Simulation summary

Compound & Space group & System & Functional & Remark & Result & experimental value \\
\hline
TiWIn$_6$ & C2/m, No. 12 & - & DFT-PBE & - & theoretical density 9.091 g/cm3; average distance from each atom to its closest neighbor 2.973 angstrom; unit cell dimension a 10.34 angstrom; lattice parameter b 4.244 angstrom; cell length c 8.375 angstrom; angle β between the conventional lattice vectors a and c 113.8 deg & - \\
Mn$_2$ZrPbO$_6$ & R3, No. 146 & - & DFT (LDA) & - & maximum site-projected spin moment 4.398 Bohr magnetons & - \\
BaFe$_2$S$_3$ & Cmcm, No. 63 & - & DFT-PBEsol & - & atomic volume 19.0 Å³ per atom & volume 21.70 Å³/atom (diffraction) \\
In$_2$AlAsSb$_2$ & P3m1, No. 156 & external pressure of 2 GPa & DFT-PBEsol & without LO-TO splitting & maximum zone-center phonon frequency (no LO-TO splitting) 355 cm⁻¹ & - \\
CuSnO$_2$ & P4mm, No. 99 & - & PBE+D3(BJ) & - & theoretical density 5.894 g/cm3; average distance from each atom to its closest neighbor 2.034 angstrom; unit cell dimension a 3.858 angstrom; cell length c 4.056 angstrom; mean Cu-site bond distance (CN = 4) 1.959 angstrom & - \\
CaFe4Sb12 & Im-3 & - & DFT (r2SCAN) & - & total magnetic moment per atom 0.12 μB/atom & - \\
kesterite CZTSe & - & -0.75% uniaxial strain parallel to [001] & PET-OMAD-S (machine-learned potential) & - & E$_{strain}$ 0.145 meV per atom; σ$_{uniaxial}$ (tensile > 0) -0.279 GPa & - \\
MgLaInO$_4$ & I4mm, No. 107 & in the unit cell of MgLaYO$_4$ & DFT-PBEsol & - & direction-averaged hole mass m$_h$ (harmonic mean) 2.126 mₑ & - \\
Nb8Ni2SnSi & P422 & +2.25% biaxial strain in the (110) plane & DFT (r2SCAN) & - & atomic volume 17.3 Å³ per atom & - \\
NaBaZrBiO$_6$ & F$\bar{4}$3m, No. 216 & - & DFT (LDA) & - & electron effective mass m* 0.35 mₑ & - \\
SrPbTi$_2$O$_6$ & P4/mmm, No. 123 & (001) biaxial strain, ε = -1% & HSE03 & - & calculated bandgap energy 2.93 eV & Pb0.5Sr0.5TiO3 (alloy): optical gap 3.55 eV (film) \\
Pb$_2$ZrSnO$_6$ & R3m, No. 160 & - & PW91 & - & atomic volume 14.8 Å³ per atom & - \\
SiGe & P-6m2 & - & GFN1-xTB (tight binding) & - & bulk elastic modulus 78 GPa & - \\
Ti3CN2 & P-3m1 & +1.5% biaxial strain in the (11-20) plane & GFN1-xTB (tight binding) & - & E$_{strain}$ 6.010 meV per atom; average in-plane normal stress (+ tensile, − compressive) 6.222 GPa & - \\
W$_3$Mo$_5$ & C2/m, No. 12 & +2.25% [001]/[010] shear strain & PET-OMAD-S (machine-learned potential) & - & E$_{strain}$ 2.748 meV per atom; σ$_{shear}$ 2.504 GPa & - \\
Rb$_2$NaAgTi$_2$O$_6$ & C2, No. 5 & +6.75% [001]/[010] shear strain & DFT-PBEsol & - & E$_{strain}$ 5.180 meV per atom; σ$_{shear}$ 1.701 GPa & - \\
SnPtSSe3 & - & sheet & HSE06@PBE & doubtful & VBM depth below vacuum 5.94 eV & - \\
LiBaF3 & Pm-3m & - & PBEsol+D3(BJ) & - & calculated bandgap energy 6.59 eV & band gap 9.8 eV \\
hafnium orthosilicate (HfSiO$_4$) & C2, No. 5 & external pressure of 4 GPa & vdW-DF-cx & doubtful & direction-averaged hole mass m$_h$ (harmonic mean) 2.886 mₑ & - \\
Ti$_3$Mo$_2$Cu$_5$ & P3m1, No. 156 & external pressure of 10 GPa & DFT-PBEsol & - & DOS within ~0.2 eV of E$_F$ 0.888 states/eV per atom & - \\
In3GaP3Sb & Pmm2 & - & DFT-PBEsol & - & unit cell dimension a 4.170 angstrom; lattice parameter b 8.414 angstrom; cell length c 5.895 angstrom; theoretical density 5.049 g/cm3; average distance from each atom to its closest neighbor 2.502 angstrom; minimum first-shell distance around Sb 2.746 angstrom & - \\
Bi$_2$OSCl$_2$ & P$\bar{4}$m2, No. 115 & - & SevenNet-l3i5 (machine-learned potential) & - & lowest zone-centre optic mode frequency (negative when imaginary) -88.57 cm⁻¹ & - \\
RbLaSn2O6 & P4/mmm & - & RPBE & - & calculated smallest direct gap 0.938 eV & - \\
silicon dioxide (SiO$_2$) & Ima2, No. 46 & (001) biaxial strain, ε = +1% & DFT-PBEsol & - & electron effective mass m* 0.61 mₑ & SiO2 (amorphous): electron mass 0.5 m_e (film, tunnelling effective mass, thermally grown thin oxide, Fowler-Nordheim tunnelling) \\